Cu3Au7 (C2); SevenNet-l3i5 (machine-learned potential); Hill shear modulus: 22.97 GPa; Young's modulus (Voigt–Reuss–Hill average): 65.19 GPa
Cu2InScO4 (P2/m); MACE-MPA-0 (machine-learned potential); Hill shear modulus: 34.83 GPa; Young's modulus (Voigt–Reuss–Hill average): 95.25 GPa; Poisson's ratio νH in the Hill approximation: 0.367; vL (polycrystal): 5.604 km/s; isotropic aggregate VS: 2.567 km/s; Debye temperature from elastic wave velocities: 359.2 K
cubic BAs (F-43m); GFN1-xTB (tight binding); Hill shear modulus: 129.0 GPa; Young's modulus (Voigt–Reuss–Hill average): 304.2 GPa; second-order elastic constant C11: 289.8 GPa; second-order elastic constant C12: 91.97 GPa; second-order elastic constant C44: 154.1 GPa; vs measured: shear modulus 128 GPa (cubic), Young's modulus 388 GPa (cubic, single crystal), C11 285 GPa (cubic, single crystal, 298 K), C12 79.5 GPa (cubic, single crystal, 298 K), C44 149 GPa (cubic, single crystal, 298 K)
copper (Fm-3m); DFT (PBEsol) (remark: doubtful); Hill shear modulus: 61.63 GPa; Young's modulus (Voigt–Reuss–Hill average): 165.5 GPa; second-order elastic constant C11: 217.2 GPa; second-order elastic constant C12: 154.2 GPa; second-order elastic constant C44: 96.43 GPa; Poisson's ratio νH in the Hill approximation: 0.343; vs measured: shear modulus 45 GPa (approximate), Young's modulus 117 GPa (bulk material), C11 168.4 GPa (cubic, single crystal, 298 K), C12 121.4 GPa (single crystal, 300 K), C44 75.3 GPa (cubic, single crystal, 298 K, adiabatic), Poisson's ratio 0.343 (annealed)
TiSiC2 (P3m1); SevenNet-l3i5 (machine-learned potential); Hill shear modulus: 55.88 GPa; Young's modulus (Voigt–Reuss–Hill average): 151.0 GPa; second-order elastic constant C11: 272.0 GPa; second-order elastic constant C12: 113.4 GPa; second-order elastic constant C13: 119.0 GPa; second-order elastic constant C33: 271.5 GPa
CoAuZn2 (P4/mmm); PET-OMat-S (machine-learned potential); Hill shear modulus: 40.21 GPa; Young's modulus (Voigt–Reuss–Hill average): 109.5 GPa; second-order elastic constant C11: 152.3 GPa; second-order elastic constant C12: 124.2 GPa; second-order elastic constant C13: 119.6 GPa; second-order elastic constant C33: 158.8 GPa
antifluorite magnesium germanide; SevenNet-0 (machine-learned potential); Hill shear modulus: 20.10 GPa; Young's modulus (Voigt–Reuss–Hill average): 52.89 GPa; second-order elastic constant C11: 76.39 GPa; second-order elastic constant C12: 33.46 GPa; second-order elastic constant C44: 19.24 GPa; Poisson's ratio νH in the Hill approximation: 0.316; vs measured: shear modulus 46.8 GPa (Voigt average from measured stiffnesses), C11 118 GPa (single crystal, 298 K, adiabatic), C12 23 GPa, C44 47 GPa (single crystal, 298 K, adiabatic)
MgCu2SiO4 (P-3m1); SevenNet-l3i5 (machine-learned potential); Hill shear modulus: 39.94 GPa; Young's modulus (Voigt–Reuss–Hill average): 110.9 GPa; second-order elastic constant C11: 208.6 GPa; second-order elastic constant C12: 127.2 GPa; second-order elastic constant C13: 122.5 GPa; second-order elastic constant C33: 356.0 GPa
Sn2CuAu (R-3); PET-MAD-S 1.6 (machine-learned potential); Hill shear modulus: 24.02 GPa; Young's modulus (Voigt–Reuss–Hill average): 65.66 GPa; second-order elastic constant C11: 107.3 GPa; second-order elastic constant C12: 77.40 GPa; second-order elastic constant C13: 55.69 GPa; second-order elastic constant C33: 149.6 GPa
HfZr4N5 (C2/m); MACE-MPA-0 (machine-learned potential); Hill shear modulus: 128.6 GPa; Young's modulus (Voigt–Reuss–Hill average): 330.3 GPa; Poisson's ratio νH in the Hill approximation: 0.284; vL (polycrystal): 7.124 km/s; isotropic aggregate VS: 3.913 km/s; Debye temperature from elastic wave velocities: 565.3 K
Cu3Ba2ScO7 (Pmmm); MACE-MPA-0 (machine-learned potential); Hill shear modulus: 45.69 GPa; Young's modulus (Voigt–Reuss–Hill average): 115.5 GPa; Poisson's ratio νH in the Hill approximation: 0.264; vL (polycrystal): 4.891 km/s; isotropic aggregate VS: 2.771 km/s; Debye temperature from elastic wave velocities: 386.6 K
Al5PAs4 (I-4); MACE-MPA-0 (machine-learned potential); Hill shear modulus: 37.58 GPa; Young's modulus (Voigt–Reuss–Hill average): 98.64 GPa; second-order elastic constant C11: 128.6 GPa; second-order elastic constant C12: 61.94 GPa; second-order elastic constant C13: 71.72 GPa; second-order elastic constant C33: 120.9 GPa
Si3Ge2Sn (P3m1); DFT-LDA; Hill shear modulus: 53.63 GPa; Young's modulus (Voigt–Reuss–Hill average): 130.5 GPa; second-order elastic constant C11: 154.5 GPa; second-order elastic constant C12: 41.10 GPa; second-order elastic constant C13: 33.45 GPa; second-order elastic constant C33: 167.2 GPa
Nb2VCN2 (I4mm); MACE-MPA-0 (machine-learned potential); Hill shear modulus: 109.3 GPa; Young's modulus (Voigt–Reuss–Hill average): 289.1 GPa; second-order elastic constant C11: 443.1 GPa; second-order elastic constant C12: 257.8 GPa; second-order elastic constant C13: 176.0 GPa; second-order elastic constant C33: 366.7 GPa
In4Ga2As3Sb3 (P3m1); PET-MAD-S 1.6 (machine-learned potential); Hill shear modulus: 24.50 GPa; Young's modulus (Voigt–Reuss–Hill average): 63.02 GPa; second-order elastic constant C11: 81.21 GPa; second-order elastic constant C12: 31.04 GPa; second-order elastic constant C13: 29.18 GPa; second-order elastic constant C33: 102.5 GPa
Hf (Fm-3m); PET-MAD-S 1.6 (machine-learned potential); Hill shear modulus: 27.69 GPa; Young's modulus (Voigt–Reuss–Hill average): 74.10 GPa; second-order elastic constant C11: 85.87 GPa; second-order elastic constant C12: 71.42 GPa; second-order elastic constant C44: 61.86 GPa; Poisson's ratio νH in the Hill approximation: 0.338; vs measured: Hf (P63/mmc): shear modulus 55.8 GPa (polycrystal, 293 K), Young's modulus 141 GPa (97.0 wt% Hf, 2.8 wt% Zr); Hf (hcp, P63/mmc): Poisson's ratio 0.289
K2PtCl6-type rubidium hexachlorotitanate; DFT (PBEsol); Hill shear modulus: 7.46 GPa; Young's modulus (Voigt–Reuss–Hill average): 18.99 GPa; second-order elastic constant C11: 21.00 GPa; second-order elastic constant C12: 10.35 GPa; second-order elastic constant C44: 9.36 GPa
MnPr2N2Cl2 (I4/mmm); MACE-MPA-0 (machine-learned potential); Hill shear modulus: 35.40 GPa; Young's modulus (Voigt–Reuss–Hill average): 88.56 GPa; second-order elastic constant C11: 178.7 GPa; second-order elastic constant C12: 68.63 GPa; second-order elastic constant C13: 30.51 GPa; second-order elastic constant C33: 47.21 GPa
Al2InScSe6 (R3); MACE-MPA-0 (machine-learned potential); Hill shear modulus: 24.00 GPa; Young's modulus (Voigt–Reuss–Hill average): 63.61 GPa; second-order elastic constant C11: 95.69 GPa; second-order elastic constant C12: 47.89 GPa; second-order elastic constant C13: 39.55 GPa; second-order elastic constant C33: 99.76 GPa
SnSi3 (P-4m2); DFT (PBEsol); Hill shear modulus: 46.52 GPa; Young's modulus (Voigt–Reuss–Hill average): 115.8 GPa; second-order elastic constant C11: 144.8 GPa; second-order elastic constant C12: 29.54 GPa; second-order elastic constant C13: 52.48 GPa; second-order elastic constant C33: 122.5 GPa
CaSnO3 (Pm-3m), on the lattice of SrSnO3; optB88-vdW; Hill shear modulus: 78.03 GPa; Young's modulus (Voigt–Reuss–Hill average): 191.8 GPa; second-order elastic constant C11: 238.2 GPa; second-order elastic constant C12: 57.73 GPa; second-order elastic constant C44: 70.81 GPa; vs measured: unstrained CaSnO3 (Pnma): shear modulus 89.3 GPa (powder, ultrasonic interferometry)
AlGa2N3 (Immm); PET-MAD-S 1.6 (machine-learned potential); Hill shear modulus: 168.7 GPa; Young's modulus (Voigt–Reuss–Hill average): 417.0 GPa; Poisson's ratio νH in the Hill approximation: 0.236; vL (polycrystal): 8.710 km/s; isotropic aggregate VS: 5.120 km/s; Debye temperature from elastic wave velocities: 813.3 K
SnSi4Ge5 (I-4m2); GFN1-xTB (tight binding); Hill shear modulus: 33.36 GPa; Young's modulus (Voigt–Reuss–Hill average): 86.98 GPa; second-order elastic constant C11: 124.7 GPa; second-order elastic constant C12: 40.37 GPa; second-order elastic constant C13: 57.26 GPa
NbTaK2O6 (Fm-3m); DFT (PBEsol); Hill shear modulus: 123.8 GPa; Young's modulus (Voigt–Reuss–Hill average): 307.1 GPa; total energy with respect to the Amm2 structure: 0.71 meV/atom; Poisson's ratio νH in the Hill approximation: 0.240; vL (polycrystal): 7.857 km/s